DFT results

- intermetallic W₂IrCo in I4/mmm, No. 139: PBEsol average volume per atom 13.8 Å³ per atom
- MgZr2Ir3 in P4/mmm: HSE06 DOS near EF (about ±0.2 eV) 0.413 states/eV per atom
- gadolinium rubidium thallium sulfide (Gd₃RbTl₂S₆) in C2/m, No. 12: PBEsol lattice constant a 6.971 Å, unit-cell edge length b 12.07 Å, length of lattice vector c 7.772 Å, volumetric mass density 6.164 g/cm³, mean nearest-neighbor separation 2.858 Å, β (conventional cell) 107.4 °
- intermetallic W₅TaAl₂ in P-4m2, No. 115: EAM (force field) minimum optical phonon frequency ω_min at the Γ point (imaginary modes negative) 110.4 cm^-1
- KAg2PO3S in Cm: GAM direction-averaged optical dielectric constant 4.072, long-wavelength index of refraction (isotropic average) 2.018
- silver tin antimonide (Ag₄SnSb) in P4mm, No. 99: MACE-MPA-0 (machine-learned potential) minimum optical phonon frequency ω_min at the Γ point (imaginary modes negative) 46.30 cm^-1
- strontium ruthenium aluminum oxide (Sr₂RuAlO₆) in Fm-3m, No. 225: SCAN+rVV10 (remark: not the ground state) net magnetic moment μ 0.30 μ_B/atom
- intermetallic TiCoNiAl₃ in I4/mmm, No. 139: PBEsol+SOC DOS near EF (about ±0.4 eV) 0.688 states/eV per atom, maximum local spin moment 0.316 μ_B, magnitude of the largest atomic orbital magnetic moment 0.022 μ_B
- Cu2ZnSiS2Se2 in Fmm2, -3% biaxial strain in the (001) plane, other dimensions held: PBEsol mean in-plane normal stress in the tension-positive convention -6.230 GPa
- intermetallic ZrTiZn in I4mm, No. 107: TASK calculated E_gap 0.00 eV
- GeSi₁₀C in P3m1, No. 156, +1.5% biaxial strain in the (11-20) plane: SG4 minimum optical phonon frequency ω_min at the Γ point (imaginary modes negative) 61.22 cm^-1
- RbKLiTiOF₅ in Imm2, No. 44: PBEsol aggregate shear-wave velocity VS 2.494 km/s, θD from the mean sound velocity 348.8 K
- Ga₄As₃Sb in I-42m, No. 121: BEEF-vdW average volume per atom 25.7 Å³ per atom
- intermetallic Mg₂NbPd₃ in P4/mmm, No. 123: PET-OMat-S (machine-learned potential) average volume per atom 16.2 Å³ per atom
- SnPbSi in P-3m1: r2SCAN formation energy per atom 0.35 eV atom⁻¹
- scandium hafnium nitride (Sc₂HfN) in Immm, No. 71: HSE06 DOS near EF (about ±0.2 eV) 0.466 states/eV per atom, Fermi velocity averaged over the Fermi surface 3.901 10⁵ m/s
- 1T-SnS₂, -4.5% biaxial strain in the (0001) plane: r2SCAN+D3(BJ) (remark: doubtful: two programs disagree under rev-vdW-DF2) lattice thermal conductivity in the c direction at 300 K 1.366 W/m-K [experiment: SnS2 (P-3m1): thermal conductivity = 3.45 W/(m K) (nanostructure, 16 nm, in the basal plane, 295 K, microfabricated thermoelectric measurement platform)]
- SnSi6C7 in I-4m2: r2SCAN (remark: without LO-TO splitting) top zone-centre optical mode 926 cm^-1
- Cd4ZnSeTe4 in R3m: r2SCAN average volume per atom 32.6 Å³ per atom
- intermetallic La₆Cu₃Ni in Amm2, No. 38, +0.5% uniaxial strain along [010]: r2SCAN+SOC (remark: doubtful) DOS near EF (about ±0.2 eV) 0.960 states/eV per atom
- half-Heusler ZrPtSn, +3% uniaxial strain along [001], other dimensions held: PBEsol minimum optical phonon frequency ω_min at the Γ point (imaginary modes negative) 155.8 cm^-1
- intermetallic LaCuAl₃ in I4mm, No. 107, on the lattice of LaAuAl3: SOGGA DOS near EF (about ±0.2 eV) 0.287 states/eV per atom, direction-averaged ωp 4.167 eV, in-plane Drude plasma frequency 4.411 eV, intraband plasma frequency ωp (E ∥ c) 3.628 eV, direction-averaged ρλ 20.62 10⁻¹⁶ Ω m², resistivity–mean free path product in the basal plane 18.93 10⁻¹⁶ Ω m²
- YRu₂GeSi in Fmm2, No. 42: HSE06 calculated E_gap 0.00 eV
- strontium aluminum oxide (Sr₂Al₂O₅) in C2/m, No. 12: PBEsol θD from the mean sound velocity 548.2 K